Simulation summary

Ba2Ta2O7 (space group Cmcm) was studied in r2SCANh, where its formation energy equals -3.3 eV/atom.

ullmannite-type IrSbSe was studied in r2SCAN+rVV10, where its density equals 10.92 g/cm³, its energy above competing phases equals -129 meV/atom and its cohesive energy equals 4.92 eV/atom. When it is measured, the density is 11.04 g/cm³ (pyrite type, 298 K, ordered, X-ray density).

Within Boltzmann equation in r2SCAN+U, orthorhombic MoYO3 (space group Pnma) is found to have a share of the lattice thermal conductivity that is tunnelling between modes at 300 K by the Boltzmann equation in r2SCAN+U of 31.00 % and a mean width of the phonons, as a share of their frequency, at 300 K by the Boltzmann equation in r2SCAN+U of 7.00 %.

Within DFT (r2SCAN), the (113) surface of Nb3Pd (space group Cmmm) is found to have a surface energy of 2.3 J/m2.

tetragonal RuSrO4 (space group I4_1/a) was studied in Boltzmann equation in r2SCAN (remark: without scattering by spins), where its ratio of the best direction's lattice thermal conductivity to the worst's at 300 K by the Boltzmann equation in r2SCAN equals 1.15, its lattice thermal conductivity in its worst direction at 300 K by the Boltzmann equation in r2SCAN equals 1.64 W/(m K) and its mean lattice thermal conductivity in r2SCAN at 300 K equals 1.81 W/(m K).

Within DFT (r2SCAN), zinc-blende MgTe (temperature: 300) is found to have a lattice thermal conductivity in its best direction at 300 K by the Boltzmann equation in r2SCAN of 18.08 W/(m K), a mean lattice thermal conductivity with one isotope of each element at 300 K by the Boltzmann equation in r2SCAN of 19.17 W/(m K), a share of the heat-carrying phonons' scattering that is by four-phonon collisions at 300 K by the Boltzmann equation in r2SCAN of 19.0 %, a free path beyond which half of the heat is carried at 300 K by the Boltzmann equation in r2SCAN of 122.4 nm, a lattice thermal conductivity along a at 300 K by the Boltzmann equation in r2SCAN of 18.08 W/(m K) and a lattice thermal conductivity along b at 300 K by the Boltzmann equation in r2SCAN of 18.08 W/(m K).

Within r2SCAN, harmonic, tetragonal Y5AsS4 (space group I4/m) (element: Y) is found to have a root-mean-square displacement of Y along one axis at 298 K by r2SCAN of 0.083 Å.

The (0001) surface plane of trigonal Hf2AcN3 (space group P-3m1) was studied in DFT (r2SCAN), where its surface energy equals 1.3 J/m2.

Within r2SCAN+U, trigonal MnZnTeO6 (space group P-31c) is found to have a volume of 11 Å³/atom.

monoclinic Pd3SrP2 (space group C2/m) was studied in DFT (r2SCAN), where its net magnetic moment equals 0.0 μB/atom.

defect chalcopyrite HgGa2Te4 (space group I-4) was studied in r2SCANh, where its electronic permittivity equals 9.10, its lowest optical vibration at Γ equals 43 cm⁻¹ and its highest vibration at Γ, with the longitudinal shift equals 223 cm⁻¹.

triclinic W4Nb3La7O30 (space group P-1) was studied in hybrid DFT (HSE06), where its computed least direct gap equals 4.93 eV, its computed band gap with spin-orbit coupling equals 4.87 eV, its density equals 7.07 g/cm³ and its energy above competing phases equals 6 meV/atom.

orthorhombic Ga3Zn2Ni7 (space group Fmmm) was studied in DFT-PBEsol, where its phonon-limited resistivity at 300 K equals 8 μΩ cm.

The (112) surface of MgGa2GeN4 (space group I-42m) was studied in r2SCAN+rVV10 (remark: may be polar), where its surface energy equals 2.8 J/m2.

Within DFT (r2SCAN), the (201) surface of BiCuOSe (space group P4/nmm) is found to have a surface energy of 0.5 J/m2.

Within hybrid DFT (HSE06), hexagonal Bi2Mn2Ra2O (space group P6_3/mmc) is found to have a computed band gap of 1.3 eV.

orthorhombic AlGa2N3 (space group Imm2) was studied in hybrid DFT (HSE06), where its computed least direct gap equals 3.79 eV. In experiments on AlGa2N3 (alloy, P63mc), the band gap is 4.09 eV (film, photoluminescence peak).

Within DFT (r2SCAN), hexagonal MoHfP (space group P-62m) is found to have a depth of absorption at 30.4 nm by TDDFT of 7.9 nm, a depth of absorption at 58.4 nm by TDDFT of 9.8 nm, a reflectance at 30.4 nm by TDDFT of 2.61 % and a reflectance at 58.4 nm by TDDFT of 35.4 %.

Within DFT (r2SCAN), monoclinic SnZnNa2O4 (space group P2/m) is found to have a lattice thermal conductivity along a at 300 K by the Boltzmann equation in r2SCAN of 5.41 W/(m K), a lattice thermal conductivity along b at 300 K by the Boltzmann equation in r2SCAN of 7.69 W/(m K), a lattice thermal conductivity along c at 300 K by the Boltzmann equation in r2SCAN of 4.12 W/(m K), a free path beyond which half of the heat is carried at 300 K by the Boltzmann equation in r2SCAN of 17.0 nm, a mean lattice thermal conductivity with one isotope of each element at 300 K by the Boltzmann equation in r2SCAN of 5.73 W/(m K) and a share of the heat-carrying phonons' scattering that is by four-phonon collisions at 300 K by the Boltzmann equation in r2SCAN of 10.1 %.

Within DFT (r2SCAN), rhombohedral VTiO3 (space group R3c) is found to have a net magnetic moment of 0.0 μB/atom.

Within derived from displacements and Berry phases for the dielectric response (r2SCAN+U), orthorhombic FeNdO3 (space group Pnma) is found to have a lowest polar vibration of 169 cm⁻¹.

chalcopyrite GaAgSe2 (temperature: 600, bands: hse06, carriers: holes, doping: 19) was studied in strained cells' levels (r2SCAN, without spin-orbit coupling), where its holes' deformation potential equals 2.6 eV.

The (20-21) surface plane of trigonal Mn2MgSb2 (space group P-3m1) was studied in DFT (r2SCAN), where its ionization energy equals 4.5 eV.

Within DFT (r2SCAN), monoclinic ZnNa2O2 (space group P2_1/c) is found to have a formation energy of -1.6 eV/atom. When ZnNa2O2 (phase not stated) is measured, the formation enthalpy is -188 kcal/mol (298 K).

Within anisotropic Eliashberg theory in r2SCAN, ScGeSi (space group Cmcm) is found to have a superconducting temperature by anisotropic Eliashberg theory in r2SCAN, with any correction for spin-orbit coupling of 0.6 K.

Within DFT (r2SCAN), Sr6ScGa(BO3)6 (space group R-3) is found to have a density of 4.33 g/cm³, an energy above competing phases of -11 meV/atom and a cohesive energy of 6.35 eV/atom.

Within DFT (r2SCAN), Mn3(BO3)2 (space group Pnnm) is found to have a density of 4.12 g/cm³, an energy above competing phases of 1 meV/atom and a cohesive energy of 5.81 eV/atom. In experiments on it, the density is 3.98 g/cm³ (jimboite).

Within HSEsol, defect chalcopyrite CdGa2Te4 (space group I-4) is found to have a computed least direct gap of 1.98 eV, a computed band gap with spin-orbit coupling of 1.64 eV, a density of 5.75 g/cm³ and an energy above competing phases of -17 meV/atom. When CdGa2Te4 (I-4) is measured, the density is 5.63 g/cm³ (defect chalcopyrite, 298 K).

The (0001) surface of MnCo5Ga4 (space group R-3m) was studied in DFT (r2SCAN), where its work function equals 4.7 eV.

Within Ziman's formula (on r2SCAN's electron-phonon coupling, with PBEsol's spin-orbit correction), NaCl-type InTe is found to have a rise of the phonon-limited resistivity with temperature at 300 K in r2SCAN, with any correction for spin-orbit coupling of 0.340 % per K.

Within r2SCAN+U, with HSE06's ε∞, triclinic V2FeAgO7 (space group P-1) is found to have a highest vibration at Γ, with the longitudinal shift of 1046 cm⁻¹.

orthorhombic Ti2HfP (space group Cmcm) was studied in the Boltzmann equation for a metal (on r2SCAN's electron-phonon coupling, with PBEsol's spin-orbit correction), where its mean free path of electrons at 300 K equals 4.7 nm, its phonon-limited resistivity at 300 K equals 42.91 μΩ cm, its resistivity at 300 K of a square wire 8 nm wide in r2SCAN, with any correction for spin-orbit coupling equals 39.4 μΩ cm, its Drude lifetime of the electrons at 300 K in r2SCAN, with any correction for spin-orbit coupling equals 14.9 fs, its ratio of the highest to the lowest resistivity by direction in r2SCAN, with any correction for spin-orbit coupling equals 2.49 and its phonon-limited resistivity at 300 K along the best direction in r2SCAN, with any correction for spin-orbit coupling equals 26.33 μΩ cm.